compound; space group; case; measured; theory; remark; result
ordered Ga0.8In0.2As; I-4m2, no. 119; -; -; DFT (PBEsol); -; lowest optical phonon at the zone centre (negative if imaginary) 47.77 cm⁻¹
AgTeO; P1, no. 1; ε_biax = -1% in the (001) plane; -; DFT (PBEsol); doubtful; static permittivity 19.0
CsAlF4; P4/mmm; -; -; hybrid DFT (HSE06); -; "density 4.276 g/cm³; mean distance to the nearest neighbour 2.008 Å; lattice constant a 3.728 Å; lattice constant c 6.590 Å; mean distance from the Cs site to its 8 nearest neighbours 3.053 Å"
full-Heusler HfRh2Al; -; -; -; hybrid DFT (HSE06); -; lowest optical phonon at the zone centre (negative if imaginary) 152.1 cm⁻¹
Pb4MgS5; R-3m, no. 166; at 2 GPa; -; HISS; without LO-TO splitting; top optical phonon 305 cm-1
Pd2InF8; C2/m, no. 12; [010] axis strained uniaxially by -1%; -; DFT (r2SCAN); -; "lattice constant a 9.066 Å; lattice constant b 6.792 Å; lattice constant c 4.931 Å; density 5.318 g/cm³; mean distance to the nearest neighbour 1.969 Å; shortest distance from In to its first shell of neighbours 2.064 Å"
YRuCu; Imma; +1% biaxial strain in the (001) plane; -; N12; -; density of states within about 0.2 eV of the Fermi level 0.679 states/eV per atom
CaMgAsCl; R-3m, no. 166; -; -; PET-OMAD-S+D3(BJ) (machine-learned potential); -; "elastic constant C44 37.29 GPa; Poisson's ratio (Hill average) 0.271"
wurtzite MgTe; P63mc; +1.5% shear strain between [11-20] and [0001]; unstrained MgTe (β, wurtzite, P63mc): band gap = 3.49 eV (direct); hybrid DFT (HSE06); -; calculated smallest direct gap 3.273 eV
Cd3Hg3S2Se4; P1; -; -; MACE-MPA-0 (machine-learned potential); -; energy of formation -0.41 eV/atom
ordered Sr0.25Ca0.75S; P4/mmm, no. 123; -; -; DFT (PBEsol); -; "long-wavelength refractive index (mean over directions) 2.263; birefringence (extraordinary less ordinary index) 0.002"
Rb2NaRhH6; P-3m1, no. 164; -; -; DFT (PBEsol); -; volume 17.6 Å³/atom
GdCo2Ge2; I4/mmm; -; -; DFT (PBEsol); not the ground state; "density of states within about 0.2 eV of the Fermi level 0.693 states/eV per atom; spin polarisation near the Fermi level 7.73 %; largest spin moment on one atom 6.989 μB"
Ru7Rh2; P-31m; -; -; DFT (PBEsol); -; "elastic constant C33 684.0 GPa; elastic constant C44 185.8 GPa; Poisson's ratio (Hill average) 0.234; longitudinal speed of sound in a polycrystal 6.995 km/s; transverse speed of sound in a polycrystal 4.119 km/s; elastic Debye temperature 572.3 K"
YP5 (yttrium pentaphosphide); P2_1/m, no. 11; [010] axis strained uniaxially by +0.8%; -; DFT (r2SCAN); -; volume 20.5 Å³/atom
K2NaLiSSe; Pmm2; -; -; WC; -; energy of formation -1.14 eV/atom
Na2AgAs; Cmcm, no. 63; lattice fixed to that of Na2AgSb; -; TASK; -; calculated band gap 1.78 eV
SrRuIrSi2; I-4m2, no. 119; -; -; DFT (PBEsol); -; phonon-limited resistivity at 300 K 18.9 μΩ cm
BiVO4; C2/m; -; BiVO4 (Pbcn): volume = 13.51 Å³/atom (diffraction); r²SCAN0; -; volume 15.4 Å³/atom
ordered Cd0.8Zn0.2Te; I-4m2, no. 119; -; -; LC-ωPBE; -; bulk modulus 51 GPa
InGa3P4; Pm; at 6 GPa; -; hybrid DFT (HSE06); -; "longest distance from In to its first shell of neighbours 2.483 Å; change in volume -6.217 %"
BeCd3ZnTe5; R3m, no. 160; -; -; DFT (LDA); -; calculated band gap 0.67 eV
CsAcTeSe; R3m, no. 160; -; -; DFT (PBEsol); -; static permittivity 12.1
MgScPtCu; F-43m; -; -; DFT (PBEsol); -; volume 16.1 Å³/atom